Simulation summary

Calculations on AuZn2 (Fm-3m, no. 225) (on the lattice of AuAl2) with DFT (PBEsol) yield a theoretical band gap Eg of 0.00 eV.
Calculations on TlInClBr (P4mm) with DFT (PBE) yield a theoretical band gap Eg of 1.24 eV.
Calculations on CdZn4SSe4 (Imm2, no. 44) with GLLB-SC yield a theoretical band gap Eg of 2.22 eV.
With HSE06@PBE, we obtain for Mo4S3Te5 (Cm, no. 8) (-2.25% uniaxial strain along [100], other dimensions held) (remark: doubtful) a theoretical band gap Eg of 0.67 eV.
With rSCAN, we obtain for AgBiSeTe (R3m, no. 160) a theoretical band gap Eg of 0.74 eV.
Calculations on La2WO6 (I-42m, no. 121) (-2% biaxial strain in the (001) plane) with HSE06@PBE yield a theoretical band gap Eg of 5.77 eV.
With r2SCAN+rVV10, we obtain for HfWO4 (Cmmm, no. 65) (-1% biaxial strain in the (001) plane) a theoretical band gap Eg of 0.00 eV.
Calculations on Al4PAs3 (Cm, no. 8) (-0.75% biaxial strain in the (001) plane) with PBE0@PBE yield a theoretical band gap Eg of 2.97 eV.
With HSE06@PBE, we obtain for MgCdTe2 (P3m1) (-1.5% biaxial strain in the (0001) plane) a theoretical band gap Eg of 2.14 eV.
With DFT (LDA), we obtain for NaFeSe2 (C222_1, no. 20) a theoretical band gap Eg of 0.00 eV.
Calculations on Mo2SSe3 (P3m1, no. 156) (+4.5% shear strain between [1-100] and [11-20]) with GW (G₀W₀@PBE) yield a theoretical band gap Eg of 1.04 eV.
With PBE+D3, we obtain for In2AlGaO6 (R3, no. 146) (-2% biaxial strain in the (0001) plane) a theoretical band gap Eg of 2.09 eV.
With HSE06@PBE, we obtain for SnSSe (Cm, no. 8) (-1.6% biaxial strain in the (001) plane) a theoretical band gap Eg of 1.38 eV. When SnSSe (alloy, P-3m1) is measured, the band gap is 1.59 eV (nanostructure, diffuse reflectance).
With GFN1-xTB (tight binding), we obtain for WMoS4 (P-6m2) (-2% uniaxial strain along [1-100]) (remark: doubtful: it relaxed to a cell whose proportions differ from the given one's by over 8%) a theoretical band gap Eg of 1.09 eV. As measured, unstrained WMoS4 (alloy, P63/mmc) has a band gap of 1.4 eV (photoluminescence at ambient conditions).
With HSE06@PBE, we obtain for Sr2ZnMoO6 (Fm-3m) (at 5 GPa) a theoretical band gap Eg of 4.04 eV. Experiment gives Sr2ZnMoO6 (I4/m) at ambient pressure a band gap of 2.7 eV (powder, diffuse reflectance).
With DFT (PBEsol), we obtain for BaMnO3 (P63mc) (spins alternating (0001) planes) a theoretical band gap Eg of 1.72 eV.